{"formula": "ordered Sn0.25Si0.25Ge0.5", "sg": "P3m1", "xc": "GGA-PBEsol", "volume per atom [A^3/atom]": 25.8}
{"formula": "ordered Hf0.8Zr0.2N", "sg": "R-3m", "case": "under 9 GPa", "xc": "PET-OMat-S (machine-learned potential)", "volume per atom [A^3/atom]": 11.4}
{"formula": "Au2GePbSe4", "sg": "I-4", "xc": "GGA-PBE", "volume per atom [A^3/atom]": 29.1}
{"formula": "β-FeB", "sg": "Pnma", "xc": "SevenNet-0 (machine-learned potential)", "volume per atom [A^3/atom]": 8.5, "measured": "volume = 8.23 Å³/atom (300 K, diffraction)"}
{"formula": "ordered PbS0.25Se0.25Te0.5", "sg": "Pm", "xc": "r²SCAN", "volume per atom [A^3/atom]": 33.5}
{"formula": "BaHf3O9Sr2", "sg": "P-3m1", "xc": "SevenNet-0 (machine-learned potential)", "volume per atom [A^3/atom]": 14.4}
{"formula": "AgAs2BaRh", "sg": "I-4m2", "case": "biaxially strained by +1.5% in the (001) plane", "xc": "GGA-PBEsol", "volume per atom [A^3/atom]": 21.6}
{"formula": "indium", "sg": "C2/m", "xc": "PET-MAD-S 1.6 (machine-learned potential)", "remark": "doubtful: it relaxed to a cell whose proportions differ from the given one's by over 8%", "volume per atom [A^3/atom]": 26.5, "measured": "In (I4/mmm): volume = 25.49 Å³/atom (diffraction)"}
{"formula": "argutite (germanium dioxide)", "case": "uniaxial strain ∥ [001]: -3.6%", "xc": "PET-OMAD-S (machine-learned potential)", "volume per atom [A^3/atom]": 9.3, "measured": "unstrained GeO2 (P42/mnm): volume = 9.20 Å³/atom (diffraction)"}
{"formula": "O8Si3Ti", "sg": "P3m1", "xc": "SevenNet-l3i5+D3(BJ) (machine-learned potential)", "volume per atom [A^3/atom]": 18.9}
{"formula": "Hf4ZrC5", "sg": "I4/mmm", "case": "+0.75% biaxial strain in the (001) plane", "xc": "GGA-PBE", "volume per atom [A^3/atom]": 12.8}
{"formula": "ordered Zr0.5Ti0.5N", "sg": "P4/mmm", "case": "biaxially strained by +0.5% in the (110) plane", "xc": "GGA-PBE", "volume per atom [A^3/atom]": 11.1}
{"formula": "silica", "sg": "P6322", "xc": "non-SCC DFTB (tight binding)", "volume per atom [A^3/atom]": 14.7, "measured": "SiO2 (P3221): volume = 12.57 Å³/atom (diffraction)"}
{"formula": "Sc2InGa3N6", "sg": "Pm", "case": "+0.75% biaxial strain in the (010) plane", "xc": "PET-OMat-S (machine-learned potential)", "volume per atom [A^3/atom]": 11.1}
{"formula": "rhombohedral silver tantalate", "sg": "R3c", "xc": "GGA-PBE", "volume per atom [A^3/atom]": 12.5, "measured": "volume = 12.10 Å³/atom (diffraction)"}
{"formula": "AlAs4In6Sb3", "sg": "R3m", "xc": "GGA-PBE", "volume per atom [A^3/atom]": 31.6}
{"formula": "carbon dioxide", "sg": "P6222", "xc": "PET-OMat-S (machine-learned potential)", "volume per atom [A^3/atom]": 8.3, "measured": "CO2 (Pa-3): volume = 14.82 Å³/atom (150 K, diffraction)"}
{"formula": "SnGe7Se8", "sg": "Cm", "case": "+1% uniaxial strain along [100]", "xc": "rev-vdW-DF2", "volume per atom [A^3/atom]": 24.1}
{"formula": "sodium carbonate", "sg": "P63/mmc", "xc": "GGA-PBE", "volume per atom [A^3/atom]": 12.7, "measured": "Na2CO3 (C2/m): volume = 11.52 Å³/atom (diffraction)"}
{"formula": "GaPSe4", "sg": "I-4", "case": "biaxially strained by -1.2% in the (001) plane", "xc": "GGA-PBE", "volume per atom [A^3/atom]": 27.5}
{"formula": "hexagonal close-packed yttrium", "xc": "GGA-PBEsol", "volume per atom [A^3/atom]": 31.3, "measured": "volume = 33.01 Å³/atom (diffraction)"}
{"formula": "Co3Ge2MgO8", "sg": "P-3m1", "xc": "PBE+U", "volume per atom [A^3/atom]": 11.4}
{"formula": "Al2InSb3", "sg": "I-4m2", "xc": "r²SCAN", "volume per atom [A^3/atom]": 31.3}
{"formula": "ordered Mg0.5Cd0.5Se0.75Te0.25", "sg": "P3m1", "case": "biaxially strained by +1.2% in the (0001) plane", "xc": "SevenNet-0+D3(BJ) (machine-learned potential)", "volume per atom [A^3/atom]": 29.3}